1. hR24-WB3 (space group R-3m): WC formation energy -0.34 eV per atom
2. Ga₂InN₂As (space group Imm2): MACE-MPA-0 (machine-learned potential) (remark: doubtful: it relaxed to a cell whose proportions differ from the given one's by over 8%) bulk modulus 82 GPa
3. W3NbC2N2 (space group Pmm2): PET-OMat-S (machine-learned potential) shear modulus (Hill average) 209.3 GPa, Young's modulus (Hill average) 524.7 GPa, Poisson's ratio (Hill average) 0.254, longitudinal speed of sound in a polycrystal 6.847 km/s, transverse speed of sound in a polycrystal 3.933 km/s, elastic Debye temperature 590.5 K
4. Mg₆SSe₂Te₃ (space group Pm), +1.2% (100) biaxial strain: DFT (PBEsol) volume 29.1 Å³ per atom
5. IrKF₆ (space group R-3m): SevenNet-0 (machine-learned potential) (remark: without LO-TO splitting) highest zone-center phonon 608 cm⁻¹
6. beta-GaS: DFT (LDA) volume 20.7 Å³ per atom; vs experiment: volume = 21.57 Å³/atom (diffraction)
7. Ni₂Mn₃ (space group P4/mmm): DFT (PBEsol) (remark: doubtful; without LO-TO splitting) highest zone-center phonon 270 cm⁻¹
8. β-LuBO₃: DFT (LDA) volume 10.9 Å³ per atom; vs experiment: volume = 11.31 Å³/atom (diffraction)